Within r2SCAN, PbSb2O6 (R-3m) (at 3 GPa) is found to have a theoretical smallest direct gap of 3.051 eV.

Within SCAN, HfNbCN (P4/mmm) is found to have a formation energy of -1.29 eV/atom.

Within PBE, TeP2 (P63/mmc) (remark: without LO-TO splitting) is found to have a highest zone-center phonon of 472 cm-1.

Within LAK, hexagonal close-packed platinum is found to have a theoretical band gap of 0.00 eV. Experiment gives Pt (phase not stated) a band gap of 0 eV (a metal, no gap).

Within rigid-ion Morse (force field), MgCo₇O₈ (P3m1) (remark: not the ground state) is found to have a lowest optical phonon at the zone centre (negative if imaginary) of 43.75 cm⁻¹.

ZrTi₂N₃ (P3̄m1) ((0001) plane strained biaxially by +3%, remaining dimensions unchanged) was studied in PBE, where its density of states within about 0.2 eV of the Fermi level equals 0.390 states/eV per atom.

SrBiFeMnO6 (R3) (-4.5% uniaxial strain along [0001], other dimensions held) was studied in PBE, where its largest spin moment on one atom equals 3.806 μB, its energy relative to the unstrained cell equals 18.52 meV/atom and its uniaxial stress, positive in tension equals -10.97 GPa.

Within PBE, HfTa3C4 (Pm-3m) is found to have a formation energy of -0.75 eV/atom.

Pd₄Ni₃ (R3̄m) ((0001) plane strained biaxially by +3%) was studied in PBE, where its magnetic moment equals 0.51 μB/atom.

Within PBE, Pb₂TiSnO₆ (Pmm2) is found to have a volume of 13.8 Å³/atom.

Al₄PAs₂Sb (Cm) was studied in PBEsol, where its density equals 3.601 g/cm³, its mean distance to the nearest neighbour equals 2.437 Å, its lattice constant a equals 13.46 Å, its lattice constant b equals 4.062 Å, its lattice constant c equals 7.031 Å and its β of the conventional cell equals 100.0 °.

TaVP₂ (C2) was studied in PET-OMAD-S (machine-learned potential), where its formation energy equals -0.96 eV/atom.

Within LDA, WNb₃Si₄ (Pm) is found to have a density of states within about 0.2 eV of the Fermi level of 0.620 states/eV per atom.

Within PET-MAD-S 1.6 (machine-learned potential), CdZn₄S₃Se₂ (R3m) is found to have a lowest optical phonon at the zone centre (negative if imaginary) of 33.94 cm⁻¹.

Within PBE, BiAl₃O₆ (R3) is found to have a formation energy of -2.39 eV/atom.

Ho2FeSi2 (C2/m) was studied in PBE, where its volume equals 18.6 Å³/atom.

Within LDA, Fe₄GeSi₃ (R3) is found to have a formation energy of -0.57 eV/atom.

Within r2SCAN, PdPt₂Co₃O₆ (C2/m) (P = 8 GPa) is found to have a volume of 10.0 Å³/atom.

orthorhombic indium(II) sulfide was studied in PBEsol, where its volume equals 23.1 Å³/atom. As measured, InS (Pnnm) has a volume of 23.29 Å³/atom (diffraction).

SrScGeH (P-6m2) was studied in PBEsol, where its bulk modulus equals 54 GPa.

Within PBEsol, CuMn₂AsSe₄ (Cm) is found to have a volume of 22.5 Å³/atom.

Fe₆SnGe₂Si₃ (P3m1) was studied in PBE, where its formation energy equals -0.20 eV/atom.

Within r2SCAN, Fe₈CN (Fm3̄m) is found to have a density of states within about 0.2 eV of the Fermi level of 0.648 states/eV per atom, a spin polarisation near the Fermi level of -53.14 % and a largest spin moment on one atom of 3.141 μB.

Zn₄SSeTe₂ (Cm) was studied in PET-OMat-S (machine-learned potential), where its volume equals 25.7 Å³/atom.

Within r2SCAN, Zr₃Cu (Pm3̄m) (uniaxial strain ∥ [111]: -0.5%) is found to have a theoretical band gap of 0.00 eV.

Within MACE-MPA-0 (machine-learned potential), HfZr₃Se₈ (Pmmm) (remark: doubtful: it relaxed to a cell whose proportions differ from the given one's by over 8%) is found to have a volume of 23.3 Å³/atom.

NaCl-type silver(I) iodide was studied in PBE0, where its theoretical smallest direct gap equals 3.867 eV. Experimentally, AgI (wurtzite, P63mc) has a band gap of 2.8 eV (300 K).

tellurium (Pm3̄m) ((001) plane strained biaxially by -1.2%) was studied in PBEsol (remark: doubtful), where its density of states at the Fermi level equals 0.532 states/eV per atom and its energy relative to the unstrained cell equals 4.097 meV/atom.

Within MACE-MPA-0 (machine-learned potential), In₃AlN₄ (Pc) ((001) plane strained biaxially by -1%) is found to have an energy relative to the unstrained cell of 2.141 meV/atom and a mean in-plane stress, positive in tension of -2.369 GPa.

Within PBEsol, Pd₄FePt₃ (I4/mmm) is found to have a formation energy of -0.08 eV/atom.

Ru₃Si (Fm3̄m) was studied in SevenNet-l3i5 (machine-learned potential), where its formation energy equals -0.11 eV/atom.

PtPbSeTe (P4/mmm) was studied in PET-OMAD-S (machine-learned potential), where its elastic constant C44 equals 6.99 GPa and its Poisson's ratio (Hill average) equals 0.361.